Simulation summary

When tetragonal Cs4OBrI [I4mm] is calculated with r2SCAN, the min. optical phonon freq. at Γ (imag. as negative) is 19.27 cm^-1.
We ran SevenNet-0 (machine-learned potential) on cubic Ba2RuInO6 (barium ruthenium indium oxide) [Fm-3m] (+0.5% biaxial strain parallel to (111)) (remark: not the ground state) and found that its min. optical phonon freq. at Γ (imag. as negative) is -51.23 cm^-1.
We ran PET-OMat-S+D3(BJ) (machine-learned potential) on rhombohedral H3SBr [R3m] (uniaxial strain ∥ [1-100]: +1.5%) and found that its min. optical phonon freq. at Γ (imag. as negative) is 117.9 cm^-1.
We ran r2SCAN on orthorhombic Mg5SSe4 [Immm] (uniaxial strain ∥ [010]: +1.2%) and found that its min. optical phonon freq. at Γ (imag. as negative) is 91.51 cm^-1, its isotropic average of the lattice thermal conductivity tensor at 300 K is 5.641 W m-1 K-1 and its isotropic average of the lattice thermal conductivity tensor at 300 K in the absence of isotopic disorder is 5.707 W m-1 K-1.
When cubic intermetallic MgZrIrIn [F-43m] is calculated with PBEsol, the min. optical phonon freq. at Γ (imag. as negative) is 129.8 cm^-1, the average electronic part of the relative permittivity is 20.35, the n_avg (long-wavelength limit, mean over directions) is 4.511 and the birefringence (n_e − n_o) is 0.000.
We ran r2SCAN on Ga5AlSb6 [P3m1] and found that its min. optical phonon freq. at Γ (imag. as negative) is 30.05 cm^-1, its isotropic average of the lattice thermal conductivity tensor at 300 K is 27.78 W m-1 K-1, its basal-plane (⊥ c) lattice thermal conductivity at T = 300 K is 31.05 W m-1 K-1 and its isotropic average of the lattice thermal conductivity tensor at 300 K in the absence of isotopic disorder is 28.33 W m-1 K-1.
When cubic intermetallic IrAgCuAl [F-43m] (with the lattice vectors of IrPdCuAl) is calculated with HISS, the min. optical phonon freq. at Γ (imag. as negative) is 157.0 cm^-1.
We ran r2SCAN on MnPt3 [Pm-3m] (on the lattice of MnFe3) and found that its min. optical phonon freq. at Γ (imag. as negative) is 166.4 cm^-1.
When Cd2Zr3O8 [C2/m] is calculated with PBEsol, the min. optical phonon freq. at Γ (imag. as negative) is 88.42 cm^-1, the average electronic part of the relative permittivity is 4.566 and the n_avg (long-wavelength limit, mean over directions) is 2.137.
When rhombohedral Ba2AuO2I [R-3m] is calculated with PET-OMAD-S (machine-learned potential), the min. optical phonon freq. at Γ (imag. as negative) is 35.66 cm^-1, the isotropic average of the lattice thermal conductivity tensor at 300 K is 1.795 W m-1 K-1, the basal-plane (⊥ c) lattice thermal conductivity at T = 300 K is 1.922 W m-1 K-1, the lattice thermal conductivity parallel to c (300 K) is 1.542 W m-1 K-1 and the isotropic average of the lattice thermal conductivity tensor at 300 K in the absence of isotopic disorder is 1.797 W m-1 K-1.
We ran PBEsol on C54 TiSi2 [Fddd] (uniaxial strain ∥ [100]: -2.4%) and found that its min. optical phonon freq. at Γ (imag. as negative) is 193.2 cm^-1.
We ran LDA on trigonal Te [P3_121] and found that its min. optical phonon freq. at Γ (imag. as negative) is 78.20 cm^-1.
When monoclinic Sr5MgO6 (strontium magnesium oxide) [C2/m] is calculated with r2SCAN, the min. optical phonon freq. at Γ (imag. as negative) is -89.44 cm^-1, the average electronic part of the relative permittivity is 3.532 and the n_avg (long-wavelength limit, mean over directions) is 1.879.
When tetragonal Cu2CrS4 (copper chromium sulfide) [P-42m] (+2% equibiaxial strain in (001), other strain components zero) is calculated with LDA, the min. optical phonon freq. at Γ (imag. as negative) is 93.06 cm^-1.
When cubic Co3Si (cobalt silicide) [Pm-3m] (+1.5% equibiaxial strain in (111), other strain components zero) is calculated with HISS, the min. optical phonon freq. at Γ (imag. as negative) is 174.8 cm^-1.
When trigonal In4PAsSb2 [P3m1] is calculated with r2SCAN, the min. optical phonon freq. at Γ (imag. as negative) is 29.15 cm^-1, the isotropic average of the lattice thermal conductivity tensor at 300 K is 9.743 W m-1 K-1, the basal-plane (⊥ c) lattice thermal conductivity at T = 300 K is 10.23 W m-1 K-1, the lattice thermal conductivity parallel to c (300 K) is 8.762 W m-1 K-1 and the isotropic average of the lattice thermal conductivity tensor at 300 K in the absence of isotopic disorder is 9.782 W m-1 K-1.
We ran PET-OMat-S (machine-learned potential) on tetragonal W2IrNiCu2Al2 [P-4m2] (remark: doubtful: it relaxed to a cell whose proportions differ from the given one's by over 8%) and found that its min. optical phonon freq. at Γ (imag. as negative) is 45.78 cm^-1.
We ran HSE06 on tetragonal intermetallic ZrIn2Ga [I4/mmm] (1.5 GPa) and found that its min. optical phonon freq. at Γ (imag. as negative) is 91.61 cm^-1.
When hexagonal La2GaSi2Ge [P-6m2] is calculated with PET-OMat-S (machine-learned potential), the min. optical phonon freq. at Γ (imag. as negative) is -49.99 cm^-1.
We ran PBEsol on CdSiP2 [I-42d] (-0.5% biaxial strain in the (001) plane) and found that its min. optical phonon freq. at Γ (imag. as negative) is 63.49 cm^-1, its isotropic average of the lattice thermal conductivity tensor at 300 K is 12.77 W m-1 K-1, its basal-plane (⊥ c) lattice thermal conductivity at T = 300 K is 13.15 W m-1 K-1, its lattice thermal conductivity parallel to c (300 K) is 12.01 W m-1 K-1 and its isotropic average of the lattice thermal conductivity tensor at 300 K in the absence of isotopic disorder is 13.16 W m-1 K-1. When unstrained CdSiP2 (I-42d) is measured, the thermal conductivity is 13.6 W/(m K) (295 K). When unstrained CdSiP2 (chalcopyrite, I-42d) is measured, the thermal conductivity is 13.6 W/(m K) (single crystal).
We ran r2SCAN on trigonal MoRuIrO6 (molybdenum ruthenium iridium oxide) [P3m1] (-1% biaxial strain parallel to (0001)) and found that its min. optical phonon freq. at Γ (imag. as negative) is 153.2 cm^-1.
We ran MACE-MPA-0 (machine-learned potential) on rhombohedral intermetallic Ca2CuAl3 [R-3m] and found that its min. optical phonon freq. at Γ (imag. as negative) is 97.08 cm^-1.
We ran PET-MAD-S 1.6 (machine-learned potential) on tetragonal InGa6Sb7 (indium gallium antimonide) [I-4m2] and found that its min. optical phonon freq. at Γ (imag. as negative) is 33.76 cm^-1, its isotropic average of the lattice thermal conductivity tensor at 300 K is 16.61 W m-1 K-1, its basal-plane (⊥ c) lattice thermal conductivity at T = 300 K is 19.46 W m-1 K-1 and its isotropic average of the lattice thermal conductivity tensor at 300 K in the absence of isotopic disorder is 16.82 W m-1 K-1.
When LuSc3S4F4 [I4mm] (+0.75% biaxial strain in the (110) plane) is calculated with PBEsol, the min. optical phonon freq. at Γ (imag. as negative) is 87.88 cm^-1.
When cubic intermetallic La2Rh [Fm-3m] is calculated with PBEsol, the min. optical phonon freq. at Γ (imag. as negative) is 85.01 cm^-1.
When orthorhombic SnPbSeTe [Pmc2_1] is calculated with r2SCAN+rVV10, the min. optical phonon freq. at Γ (imag. as negative) is 17.69 cm^-1.
We ran PET-OMat-S (machine-learned potential) on Lu2O2Te [P-3m1] (-1% biaxial strain in the (10-10) plane) and found that its min. optical phonon freq. at Γ (imag. as negative) is 97.62 cm^-1.
When hexagonal intermetallic Mg3Sc3Pt2 [P-62m] is calculated with PBEsol, the min. optical phonon freq. at Γ (imag. as negative) is 85.46 cm^-1, the phonon contribution to the basal-plane electrical resistivity at 300 K is 33.57 μΩ-cm, the phonon-induced electrical resistivity in the c direction at 300 K is 45.50 μΩ-cm, the λ_ep is 0.398 and the electron mean free path λ (300 K) is 4.716 nm.
When rhombohedral CS14 [R-3m] (1.5 GPa) is calculated with SevenNet-0+D3(BJ) (machine-learned potential), the min. optical phonon freq. at Γ (imag. as negative) is 28.81 cm^-1.
When hexagonal intermetallic Ti3Co2Ir3 [P-62m] is calculated with HSE06, the min. optical phonon freq. at Γ (imag. as negative) is 84.04 cm^-1.
When Hf2PtSe6 [P-3m1] (on the lattice of Hf2PtS6) is calculated with r2SCAN+D3(BJ), the min. optical phonon freq. at Γ (imag. as negative) is 31.64 cm^-1.
When tetragonal intermetallic Au2Ni3 [I4/mmm] (3 GPa) is calculated with r2SCAN, the min. optical phonon freq. at Γ (imag. as negative) is 89.08 cm^-1.